r²SCAN run on CdBON (R-3c) finished: net magnetization = 0.0 μ_B/atom
r²SCAN run on monoclinic cobalt diantimonide (P2_1/c), NM calculation finished: E_f = -0.1 eV/atom [measured: CoSb2 (P21/c): formation enthalpy -13 kcal/mol (single crystal, 298 K)]
r²SCAN run on Mg2CdAs2 (P-4m2), no spin finished: mean atomic volume = 24 Å³ per atom
r2SCAN+rVV10 run on orthorhombic HgCd3O2F4 (Ibca) finished: net magnetization = 0.0 μ_B/atom
r²SCAN run on AgHfTi2S6 (P-31m) finished: density ρ = 4.72 g/cm^3, energy relative to competing phases = 23 meV per atom, E_coh per atom = 5.05 eV/atom, total DOS at the Fermi energy = 0.39 per eV per atom
a search for hops corrected in HSE06 (with a learned potential, which alone relaxed some or all structures) run on Al4Mo2O9 (P-3c1) (remark: here with no correction for the supercell's size) finished: HSE06 diffusion barrier for interstitial copper along the most favourable path = 1.71 eV
r²SCAN run on monoclinic TiTaVIr3Ge2Bi (Cm) finished: net magnetization = 0.0 μ_B/atom
r²SCAN run on antiferroelectric orthorhombic sodium niobate (Pbcm) finished: mean atomic volume = 12 Å³ per atom [measured: volume 11.89 Å³/atom (diffraction)]
r²SCAN run on monoclinic TaGaAs(10-1) slab (C2/m) finished: WF = 4.7 eV
r²SCAN run on hexagonal Li2WN2(0001) slab (P6_3/mmc) finished: surface energy = 0.1 J m⁻²
r2SCAN+rVV10 run on rhombohedral La2Ga2Te (R-3m) finished: mean atomic volume = 28 Å³ per atom
r²SCAN run on tetragonal BeGa2SnAs4 (I-4), H at an interstitial site (remark: sensitive to the k-mesh, may include the filling of a band) finished: H binding energy (one added atom) = -1.86 eV
r²SCAN run on cubic Co3Ni (Pm-3m) finished: E_f = 0.0 eV/atom
the study of a defect (r2SCAN+rVV10, against HSE06's band edges) run on trigonal CuGeSbI3 (P-3m1), H at an interstitial site finished: ΔH_f of the defect at E_F = E_VBM + E_g/2 in its most favorable growth limit = 1.28 eV
r²SCAN run on Ba15Sc16Ir4O45 (C2/m) finished: G = 71 GPa, elastic modulus = 181 GPa
r²SCAN run on Ba2ScGaSnO3 (P4/nmm), (100) surface finished: WF = 2.6 eV
RPBE run on orthorhombic RhCdSn(011) slab (Fddd) (remark: on (011), next to Rh) finished: RPBE energy barrier for H2 dissociation from the molecularly adsorbed state = 0.04 eV, RPBE energy of H2 fragments coadsorbed on neighboring sites = -0.18 eV
RPBE run on cubic FeBe2(111) slab (Fd-3m) finished: E_ad of N using RPBE = -0.68 eV
derived from HSE06, and from the study of self-trapping (r2SCAN, with the carrier's self-interaction removed), with any spin-orbit correction run on trigonal BiAlTeO6 (P312) finished: calculated E_g (incl. any SOC shift) − small electron polaron level depth = 1.03 eV
r²SCAN run on tetragonal NbRh4Zn2Ga (P4/mmm) finished: net magnetization = 0.0 μ_B/atom
r²SCAN run on Y3Ni8Ge8 (P4/mmm) finished: density ρ = 7.58 g/cm^3, energy relative to competing phases = 63 meV per atom, E_coh per atom = 4.80 eV/atom, total DOS at the Fermi energy = 0.50 per eV per atom
r²SCAN run on trigonal PdAg4Au7 (P3m1) finished: net magnetization = 0.0 μ_B/atom
r²SCAN run on orthorhombic ZrReN3 (Cmcm) finished: net magnetization = 0.0 μ_B/atom
r²SCAN run on rhombohedral Sr3Pt2 (R-3) finished: G = 18 GPa, elastic modulus = 46 GPa